Simulation summary

ZnSiN2 (R3m, No. 160), -0.8% (0001) biaxial strain; DFT (PBE); theoretical minimum direct energy gap: 0.649 eV
MoWO5 (Amm2, No. 38); PET-OMat-S (machine-learned potential); K0: 175 GPa
Hf2SiGeO8 (Imm2, No. 44); DFT-LDA; effective mass of electrons: 0.43 mₑ
LiGaO2 (P41212, No. 92); optB88-vdW; theoretical band gap: 3.09 eV [experiment: LiGaO2 (orthorhombic, Pna21): band gap 5.6 eV]
La2ScBiO6 (R3); DFT (PBEsol); formation enthalpy: -2.96 eV/atom
stannite-type Cu2ZnGeTe4, -1% (100) biaxial strain; r2SCAN meta-GGA; theoretical band gap: 0.00 eV
C5Si9 (R3m, No. 160); PET-OMAD-S (machine-learned potential) (remark: without LO-TO splitting); ω_max(Γ): 899 cm⁻¹
ScInN2 (R-3m, No. 166); DFT (PBEsol); cell length a: 3.248 angstrom; lattice parameter c: 15.55 angstrom; crystal density: 6.582 g/cm³; nearest-neighbor distance averaged over all atoms: 2.261 angstrom; shortest Sc–X distance (X in the first shell): 2.241 angstrom; longest Sc–X distance (X = first-shell neighbor): 2.241 angstrom
SbGa4As5 (Cm); MACE-MPA-0 (machine-learned potential); formation enthalpy: -0.21 eV/atom
PtPdSe2S2 (P21, No. 4); r2SCAN meta-GGA; theoretical minimum direct energy gap: 0.894 eV
MgGa2PbO6 (R-3, No. 148), 3 GPa; r2SCAN meta-GGA (remark: doubtful); hole conductivity effective mass (directional harmonic mean): 2.139 mₑ
LaMn9Si2 (I41/amd); DFT (PBE); volume: 13.1 Å³/atom
Hf2Ti2NbN5 (I4mm, No. 107); DFT (PBEsol); crystal density: 9.770 g/cm³; nearest-neighbor distance averaged over all atoms: 2.150 angstrom; cell length a: 3.090 angstrom; lattice parameter c: 21.92 angstrom; average distance from the Nb site to its 6 nearest neighbors: 2.195 angstrom
TiSiO4 (Cmmm); GW (G₀W₀@PBE); theoretical band gap: 2.80 eV
NiAu (R-3m), -1% biaxial strain in the (0001) plane; DFT (PBE); DOS within ~0.2 eV of EF: 1.247 states/eV per atom; mean magnitude of the group velocity on the Fermi surface: 2.932 10⁵ m/s; spin polarisation of the electronic states near the Fermi level: -65.69 %; maximum site-projected spin moment: 0.426 Bohr magnetons; ΔE vs. the undeformed cell: 2.102 meV atom⁻¹; half-trace of the in-plane stress tensor (compression negative): -2.623 GPa
C14 ZrMn2 (P63/mmc), spins alternating (11-20) planes; DFT (PBEsol); magnetization M: 0.00 μB per atom
Na2CO3 (C2/m), +3.6% biaxial strain in the (100) plane; r2SCAN meta-GGA (remark: doubtful); hole conductivity effective mass (directional harmonic mean): 3.170 mₑ
ZrNb2MoN4 (Cm); DFT (PBEsol) (remark: doubtful: it includes the strain energy of another functional's geometry); formation enthalpy: -1.14 eV/atom
As2Se3, free-standing 2D crystal, uniaxial strain εxx = +2.4%, x ∥ shortest lattice vector; DFT (PBEsol); conduction band minimum below the vacuum level: 4.69 eV
Sn3Pb3Si2 (Pmm2), at 0.5 GPa; DFT (PBE); DOS within ~0.2 eV of EF: 0.178 states/eV per atom
2H-WSe2 (P63/mmc, No. 194), 1.5 GPa; optB88-vdW; volume: 21.0 Å³/atom [experiment: WSe2 (P63/mmc) at ambient pressure: volume 20.26 Å³/atom (diffraction)]
Sr2TiNbO6 (P4/mmm, No. 123); PW91; volume: 13.0 Å³/atom
Ga3SbAs2 (P3m1, No. 156); DFT (PBE); volume: 25.9 Å³/atom
CO2 (P42/mnm, No. 136); DFT (PBEsol) (remark: doubtful); average electronic part of the relative permittivity: 8.296; long-wavelength refractive index n∞ averaged over polarisation directions: 2.880 [experiment: CO2 (solid, Pa-3): refractive index 1.41 (at 589 nm)]